Calculated properties

We ran DFT-r2SCAN on cesium cadmium palladium fluoride (CsCdPdF5) (space group Imma, No. 74) and found that its volume per atom is 17.9 Å³ per atom.
When ordered Sr0.5Ca0.5CuAs (space group P-3m1, No. 164) is calculated with DFT-r2SCAN, the volume per atom is 21.0 Å³ per atom.
When rubidium sodium cerium oxide (Rb2Na2CeO4) (space group C2/m, No. 12) is calculated with DFT-r2SCAN, the volume per atom is 18.8 Å³ per atom.
We ran r2SCAN+U on Li3Cr2(CO3)2(PO4)2 (space group P1) and found that its volume per atom is 11.1 Å³ per atom.
When PaPbNS2 (space group P4/nmm, No. 129) is calculated with r2SCAN+rVV10, the volume per atom is 19.8 Å³ per atom.
We ran r2SCAN+rVV10 on SnTl2ClF5 (space group I4mm, No. 107) and found that its volume per atom is 19.0 Å³ per atom.
When the Ta-Cu compound Ta2Cu (space group I4/mcm, No. 140) is calculated with DFT-r2SCAN, the volume per atom is 15.8 Å³ per atom.
When Cs4I3Cl (space group Cmmm) is calculated with r2SCAN+rVV10, the volume per atom is 52.7 Å³ per atom.
In the lab, Rb3GePSe7 (P-1) shows a volume of 32.03 Å³/atom (293 K, diffraction). We ran r2SCAN+rVV10 on Rb3GePSe7 (space group P-1, No. 2) and found that its volume per atom is 31.6 Å³ per atom.
When cerium samarium nitride (Ce5SmN6) (space group C2/m, No. 12) is calculated with DFT-r2SCAN, the volume per atom is 16.3 Å³ per atom.
We ran DFT-r2SCAN on BaTl2P4O12 (space group I-4, No. 82) and found that its volume per atom is 16.5 Å³ per atom.
When Ba9In3O2 (space group P-3m1) is calculated with DFT-r2SCAN, the volume per atom is 37.3 Å³ per atom.
We ran DFT-r2SCAN on the Sc-Ru-In compound Sc4Ru5In (space group P4/mmm, No. 123) and found that its volume per atom is 16.3 Å³ per atom.
We ran DFT-r2SCAN on yttrium rhodium copper silicide (Y2Rh2CuSi3) (space group Amm2, No. 38) and found that its volume per atom is 17.1 Å³ per atom.
When Fe4BaAs12 skutterudite is calculated with DFT-r2SCAN, the volume per atom is 17.4 Å³ per atom.
When strontium rhodium palladium germanide (SrRhPdGe2) (space group P4/nmm, No. 129) is calculated with DFT-r2SCAN, the volume per atom is 19.2 Å³ per atom.
We ran DFT-r2SCAN on the Fe-Ni-Pt compound FeNi2Pt6 (space group P42/mnm, No. 136) and found that its volume per atom is 14.1 Å³ per atom.
We ran DFT-r2SCAN on Sc2Ni6B (space group Fm-3m) and found that its volume per atom is 11.8 Å³ per atom.
We ran r2SCAN+rVV10 on C13H12Br2N4OZn (space group P-1) and found that its volume per atom is 10.9 Å³ per atom.
We ran r2SCAN+rVV10 on terbium yttrium sulfide (Tb3YS6) (space group R-3, No. 148) and found that its volume per atom is 25.7 Å³ per atom.
When Tb2Mn3Cu9P7 (P-6) is measured, the volume is 14.40 Å³/atom (173 K, diffraction). We ran DFT-r2SCAN on terbium manganese copper phosphide (Tb2Mn3Cu9P7) (space group P-6, No. 174) and found that its volume per atom is 14.2 Å³ per atom.
We ran DFT-r2SCAN on Au3Nd10As8O10 (space group I4/m, No. 87) and found that its volume per atom is 20.2 Å³ per atom.
When sodium lithium scandium fluoride (NaLiScF5) (space group C2/c, No. 15) is calculated with DFT-r2SCAN, the volume per atom is 13.1 Å³ per atom.
We ran r2SCAN+rVV10 on C12H10Br6CuN2O2 (space group P21/c, No. 14) and found that its volume per atom is 14.1 Å³ per atom.